{"formula": "kagome Fe3Sn2", "xc": "DFT-r2SCAN", "length of lattice vector a [angstrom]": 5.334, "lattice parameter c [angstrom]": 20.063, "experiment": "a = 5.344, c = 19.845 Å (rhombohedral)"}
{"formula": "Ba4Ag3Ge20", "sg": "Pm-3n", "xc": "PBE0", "formation energy per atom [eV atom⁻¹]": -0.3}
{"formula": "orthoferrite TmFeO3", "xc": "PBE0", "remark": "in its own antiferromagnetic order; 4f moments left out", "total magnetic moment per atom [Bohr magnetons per atom]": 0.0}
{"formula": "B33 HfPt", "sg": "Cmcm", "xc": "DFT-PBE", "formation energy per atom [eV atom⁻¹]": -1.1, "experiment": "formation enthalpy -226 kJ/mol (experimental value quoted from Gachon et al.)"}
{"formula": "corundum-type Mg4Ta2O9", "sg": "P-3c1", "xc": "RPBE", "formation energy per atom [eV atom⁻¹]": -2.7}
{"formula": "LiNbO3-type lithium tantalate", "xc": "optB88-vdW", "cell volume per atom [Å3/atom]": 11, "experiment": "volume 10.56 Å³/atom (diffraction)"}
{"formula": "scheelite-type lead tungstate", "xc": "optB88-vdW", "formation energy per atom [eV atom⁻¹]": -2.1, "experiment": "formation enthalpy -1121 kJ/mol, or -1.9369 eV/atom (298 K)"}
{"formula": "perovskite NaOsO3", "xc": "DFT-PBE", "C33 [GPa]": 254, "C44 [GPa]": 67.2, "C66 [GPa]": 70.8}
{"formula": "EuOs4Sb12", "sg": "Im-3", "xc": "r2SCAN+D3", "total magnetic moment per atom [Bohr magnetons per atom]": 0.3, "experiment": "saturation moment per atom 0.353 μB (filled skutterudite, single crystal, printed per Eu)"}
{"formula": "K4Ge(P2S6)2", "sg": "C2/c", "xc": "r2SCAN-L", "formation energy per atom [eV atom⁻¹]": -0.7}
{"formula": "Yb2Ti2O7", "sg": "Fd-3m", "xc": "vdW-DF-cx", "calculated E_gap [eV]": 0.0}
{"formula": "NdGaO3", "sg": "Pnma", "xc": "DFT-PBEsol", "longitudinal wave velocity v_l [km s⁻¹]": 6.20, "transverse acoustic velocity [km s⁻¹]": 3.30, "θ_Debye [K]": 485, "experiment": "Debye temperature 514.2 K (77 K, from elastic constants, ultrasonic elastic constants)"}
{"formula": "cobalt(II) bromide (CoBr2)", "sg": "P-3m1", "xc": "HSE06+D3", "remark": "D3 may have made this false", "local spin moment on Co [μ_B]": 2.67, "experiment": "ordered moment 2.8 μB (hexagonal, for Co, neutron diffraction)"}
{"formula": "rocksalt rubidium fluoride", "xc": "r2SCAN0", "θ_Debye [K]": 228, "experiment": "Debye temperature 221 K (rocksalt, calorimetric, low-temperature limit)"}
{"formula": "gamma-silicon nitride", "sg": "Fd-3m", "xc": "revTPSS", "cell volume per atom [Å3/atom]": 8, "experiment": "Si3N4 (P63/m): volume 10.40 Å³/atom (295 K, diffraction)"}
{"formula": "chalcopyrite copper indium telluride", "xc": "RPBE", "formation energy per atom [eV atom⁻¹]": -0.3, "experiment": "formation enthalpy -107.1 kJ/mol"}
{"formula": "perovskite barium zirconium sulfide", "sg": "Pnma", "case": "structure relaxed with r2SCAN+rVV10", "xc": "G0W0@HSE06", "calculated E_gap [eV]": 2.2, "experiment": "band gap 1.78 eV (powder, diffuse reflectance)"}
{"formula": "α-Al2O3", "sg": "R-3c", "xc": "BLYP", "length of lattice vector a [angstrom]": 4.833, "lattice parameter c [angstrom]": 13.203, "experiment": "a = 4.759 Å (α (corundum))"}
{"formula": "rock-salt KBr", "sg": "Fm-3m", "xc": "r2SCAN-L", "remark": "without LO-TO splitting", "highest Γ-point phonon frequency [cm^-1]": 117, "experiment": "KBr (Fm-3m): highest zone-centre phonon 115 cm⁻¹ (film, far-infrared transmission)"}
{"formula": "KEuSiS4", "sg": "P21", "xc": "PBE0", "calculated E_gap [eV]": 1.9, "experiment": "band gap 1.72 eV"}
{"formula": "RbPSe6", "sg": "Pca21", "xc": "rev-vdW-DF2", "cell volume per atom [Å3/atom]": 28, "experiment": "volume 28.92 Å³/atom (293 K, diffraction)"}
{"formula": "Sc3CrO6", "sg": "R-3", "xc": "vdW-DF3-opt2", "remark": "without LO-TO splitting", "highest Γ-point phonon frequency [cm^-1]": 677}
{"formula": "FeB-type titanium monoboride", "xc": "RPBE", "length of lattice vector a [angstrom]": 6.153, "b [angstrom]": 3.071, "lattice parameter c [angstrom]": 4.598, "experiment": "a = 6.12, b = 3.06, c = 4.56 Å (diffraction, on the paper's own axes)"}
{"formula": "C15 ZrCo2", "xc": "revPBE+D3", "length of lattice vector a [angstrom]": 6.795, "experiment": "a = 6.9 Å (C15)"}